formula & symmetry & system & functional & result & experiment \\
\hline
hexagonal WC & P-6m2 & - & PBEsol & volume 10.3 Å³ per atom & volume = 10.32 Å³/atom (diffraction) \\
hexagonal LiO & P63/mmc & - & PBE & m$_{e}$* 0.88 m_e & - \\
antifluorite sodium selenide & - & at 1 GPa & PBEsol & volume 24.8 Å³ per atom & Na2Se (Fm-3m) at ambient pressure: volume = 26.31 Å³/atom (diffraction) \\
Cu1 Ir1 & #164 & in the RuIr lattice & r2SCAN & electronic density of states near the Fermi level (within about 0.2 eV) 0.855 states/eV per atom; mean magnitude of the group velocity on the Fermi surface 4.161 10⁵ m/s; intraband plasma frequency ω$_{p}$ (isotropic average) 6.162 eV; in-plane Drude plasma frequency 6.312 eV; bare c-axis plasma frequency ω$_{p}$,c 5.851 eV; mean ρ$_{0}$ × λ over crystal directions 7.273 10⁻¹⁶ Ω m² & - \\
Be3ZnSe4 & P-43m & - & PBE0@PBE & computed E$_{gap}$ 4.21 eV & - \\
β-MgPd$_{3}$ & #221 & - & r2SCAN & electronic density of states near the Fermi level (within about 0.2 eV) 0.861 states/eV per atom; mean magnitude of the group velocity on the Fermi surface 3.346 10⁵ m/s; intraband plasma frequency ω$_{p}$ (isotropic average) 6.056 eV; mean ρ$_{0}$ × λ over crystal directions 8.374 10⁻¹⁶ Ω m² & - \\
H8 Lu3 Ti1 & #221 & - & PBE & electronic density of states near the Fermi level (within about 0.4 eV) 0.226 states/eV per atom; VRH shear modulus G 63.99 GPa; Hill-averaged Young's modulus 158.3 GPa; ω$_{max}$(Γ) of the simulation cell 1218 cm⁻¹; ν$_{H}$ 0.237; longitudinal sound speed in the polycrystalline material 4.711 km s⁻¹ & - \\
Ag1 Br4 Rb3 & #221 & - & PBEsol & ρ 4.021 g cm⁻³; average nearest-neighbor distance ⟨d$_{NN}$⟩ 3.281 Å; length of lattice vector a 6.561 Å; average distance from Rb to its 6 nearest neighbors 3.281 Å; average distance from Ag to its 6 nearest neighbors 3.281 Å & - \\
hcp calcium & - & input structure: Cmcm, No. 63 & PBE & ρ$_{0λ}$ within the basal plane 27.06 10⁻¹⁶ Ω m²; product of resistivity and electron mean free path along the c direction 16.31 10⁻¹⁶ Ω m² & - \\
ZrScCo4Si4 & Cmmm & - & r2SCAN & computed E$_{gap}$ 0.00 eV & - \\
Co1 Ru1 Si2 Zr1 & #119 & - & PBEsol & formation enthalpy -0.83 eV/atom & - \\
ZnTe & F-43m & - & LDA & ν$_{H}$ 0.296; longitudinal sound speed in the polycrystalline material 3.921 km s⁻¹; isotropic aggregate V$_{S}$ 2.111 km s⁻¹; θ$_{D}$ from elastic constants 233.6 K & Poisson's ratio = 0.3 (isotropic average of measured elastic constants), longitudinal speed of sound = 3.8 km/s (298 K), Debye temperature = 220 K \\